MnHgS2 in P3m1, on the lattice of CdHgS2 by PBEsol → calculated band gap 0.0 eV
SnCrO5 in I4mm, at 1.5 GPa by PBE (remark: doubtful: the gap is so narrow that the bands may be crossed or inverted) → calculated band gap 0.1 eV
lead bismuth zirconium oxide PbBi₂ZrO₆ in Pmm2 by HSE06 → calculated band gap 2.1 eV
AgLiBeS2 in I-4m2 by RPBE → calculated band gap 1.8 eV
Ge1 Si5 in C2/m, (100) plane strained biaxially by +2.4% by GFN1-xTB (tight binding) (remark: doubtful: so small a gap may close between the k-points) → calculated band gap 0.1 eV
B1 N2 Sc1 in P-4m2 by PBE → calculated band gap 0.7 eV
Nb1 S4 Se4 Ta1 Zr2, nanosheet, strained +1.5% along both in-plane axes by rSCAN → calculated band gap 0.0 eV
Ru-Al compound Ru₃Al₂ in P-6m2 by r2SCAN+rVV10 → calculated band gap 0.0 eV
As1 Cd2 I1 in R-3m by rev-vdW-DF2 → calculated band gap 0.0 eV
lanthanum yttrium scandium oxide LaYSc₂O₆ in Pm by PBE → calculated band gap 3.3 eV
zirconium titanium nitride ZrTi₂N₃ in Immm, -3% axial strain in the [010] direction by PBE → calculated band gap 0.0 eV
InGaN2 in P3m1 by GW (G0W0 from LDA) → calculated band gap 0.8 eV; vs observed: In0.5Ga0.5N (alloy, wurtzite, P63mc): band gap 1.75 eV (film, 295 K, optical absorption)
Hf2SeTe3 in Pm by RPBE → calculated band gap 0.0 eV
niobium nickel silicide NbNiSi in F-43m, (111) plane strained biaxially by -0.75% by LDA (VWN) → calculated band gap 0.0 eV
titanium gallium antimonide Ti₆GaSb in P-6m2, under 7.5 GPa by LDA (VWN) → calculated band gap 0.0 eV
Ag2 Br1 Cl3 Na2 in Pmm2, (001) plane strained biaxially by +1.6% by PBE → calculated band gap 2.2 eV
zinc germanium nitride (ZnGeN₂) in P3m1, +0.8% axial strain in the [11-20] direction by PBEsol → calculated band gap 0.0 eV; vs observed: unstrained ZnGeN2 (Pna21): band gap 3.4 eV (direct)
tin(II) bromide (SnBr₂) in P-3m1 by LDA → calculated band gap 1.7 eV; vs observed: SnBr2 (Pnma): band gap 3.4 eV
Pt1 S2 Se2 Zr1, nanosheet, in the ZrSnS₂Se₂ lattice by HSE06 → calculated band gap 1.5 eV
S1 Se1 Zn2 in P-4m2, (110) plane strained biaxially by -1.5% by HSE06@PBE → calculated band gap 2.5 eV
Hf1 O8 Si2 W1 in Imm2, (001) plane strained biaxially by -1% by PBEsol → calculated band gap 0.2 eV
yttrium scandium oxide Y₃ScO₆ in R3 by r2SCANh (remark: doubtful: the step to a band edge, which was taken from another method's bands, may not hold here) → calculated band gap 6.0 eV
platinum palladium nickel silicide Pt₄PdNi₃Si₈ in Pm, (001) plane strained biaxially by -0.8% by PBE → calculated band gap 0.0 eV
B1 Ga1 N4 Y2 in Pmm2 by HSE06@PBE → calculated band gap 1.3 eV